DFT results

PBEsol predicts that HfTiSe4 in Imma has a mean atomic volume of 22.9 Å³ per atom.
LDA predicts that Ga3In3PAs5 in R3 has a mean atomic volume of 24.3 Å³ per atom.
r2SCAN predicts that scandium titanium tin oxide (Sc2Ti2Sn2O) in I4/mmm has a mean atomic volume of 18.4 Å³ per atom.
PBEsol gives RuCs2F2Br4 in I4/mmm a mean atomic volume of 31.4 Å³ per atom.
r2SCAN gives the Hg-Mo-Ni-Ir compound Hg2Mo2Ni3Ir in I4mm a mean atomic volume of 14.6 Å³ per atom.
r2SCAN gives Bi2La8SbAs3Te2 in P-1 a mean atomic volume of 33.3 Å³ per atom.
r2SCAN gives YNbN2 in P63/mmc a mean atomic volume of 12.2 Å³ per atom.
PBEsol predicts that tungsten osmium telluride (W2OsTe4) in P-1 has a mean atomic volume of 24.8 Å³ per atom.
PET-OMAD-S+D3(BJ) (machine-learned potential) gives Ga2Al2In2Te5Se in Cm a mean atomic volume of 28.6 Å³ per atom.
PET-OMat-S (machine-learned potential) gives the Ti-Ru-Al compound Ti3Ru4Al in Fmmm a mean atomic volume of 14.4 Å³ per atom.
PBEsol gives the La-Y-Ni compound La3YNi14 in R3m a mean atomic volume of 14.1 Å³ per atom.
PBEsol gives KSmF4 in Pnma a mean atomic volume of 14.5 Å³ per atom. In experiments on KSmF4 (Pnma), the volume is 15.10 Å³/atom (diffraction).
r2SCAN gives the Co-Pt-Ni compound CoPt2Ni4 in P-1 a mean atomic volume of 12.2 Å³ per atom.
PBEsol predicts that Co4BC in Fdd2 has a mean atomic volume of 9.0 Å³ per atom.
PET-MAD-S 1.6 (machine-learned potential) predicts that Cd3PbSeS3 in Cm has a mean atomic volume of 26.9 Å³ per atom.
HISS predicts that tantalum nickel silicide (TaNiSi) in Pnma has a mean atomic volume of 13.1 Å³ per atom.
r²SCAN+D3(BJ) gives Ge2PtSe2Te2 in C2/m a mean atomic volume of 25.3 Å³ per atom.
r2SCAN predicts that Hg2CuNa3Ge2S8 in C2 has a mean atomic volume of 23.6 Å³ per atom.
EAM (force field) gives the Ti-Co compound TiCo3 in I4/mmm a mean atomic volume of 12.6 Å³ per atom. Experiment gives TiCo3 (Pm-3m) a volume of 11.80 Å³/atom (diffraction).
r2SCAN gives NiCaCN in P4/nmm a mean atomic volume of 11.0 Å³ per atom.
MACE-MPA-0 (machine-learned potential) gives Y4Co4Ga in C2/m a mean atomic volume of 19.3 Å³ per atom.
PBEsol gives magnesium zinc oxide (MgZn2O3) in Cc a mean atomic volume of 11.8 Å³ per atom.
PET-OMAD-S (machine-learned potential) gives Zr6Ru2PtSi6 in Immm a mean atomic volume of 16.5 Å³ per atom.
MACE-MPA-0 (machine-learned potential) gives scandium silver tin sulfide (ScAgSnS3) in Cmcm a mean atomic volume of 23.2 Å³ per atom.